First-principles data

PBEsol+D3(BJ) run on Mg₄In₃Sn intermetallic (P4/mmm) finished: volume = 21 Å³/atom
r2SCAN+SOC run on Au₂SnSb₂ (gold tin antimonide) (R3̄m), +1.5% biaxial strain in the (0001) plane finished: density of states within about 0.2 eV of the Fermi level = 0.447 states/eV per atom
MACE-MPA-0 (machine-learned potential) run on Ti2Co4AlIr (P4/mmm) finished: volume = 12 Å³/atom
DFT (PBEsol) run on V₆CrGe (vanadium chromium germanide) (Pm3̄) finished: formation energy = -0.2 eV/atom
r2SCAN-L run on Nb₃Mo₂Ru intermetallic (Cmmm), +1.5% biaxial strain in the (001) plane finished: density of states within about 0.4 eV of the Fermi level = 0.601 states/eV per atom
r2SCAN meta-GGA run on InGa2BSb4 (R3m), at 2 GPa finished: volume = 27 Å³/atom
DFT (PBEsol) run on Ba2GaO4 (I4/mmm) finished: lowest optical phonon at the zone centre (negative if imaginary) = 91.12 cm⁻¹
r2SCAN meta-GGA run on Ag₂PdO₂ (silver palladium oxide) (Immm), +2% biaxial strain in the (010) plane finished: energy relative to the unstrained cell = 4.194 meV/atom, mean in-plane stress, positive in tension = 2.557 GPa
r2SCAN+rVV10 run on Hg₄SSe₃ (Pmm2) finished: volume = 28 Å³/atom
PET-MAD-S 1.6+D3(BJ) (machine-learned potential) run on AuCl₃ (gold chloride) (P2₁/c), +0.75% biaxial strain in the (001) plane finished: volume = 26 Å³/atom; vs experiment: unstrained AuCl3 (P21/c): volume = 26.81 Å³/atom (diffraction)
RPA@r2SCAN run on TiCo₂IrSi₅ (titanium cobalt iridium silicide) (P3m1) finished: formation energy = -0.4 eV/atom
DFT (PBEsol) run on SrMg6Al2 (P4/mmm) (remark: without LO-TO splitting) finished: highest zone-center phonon frequency = 324 cm-1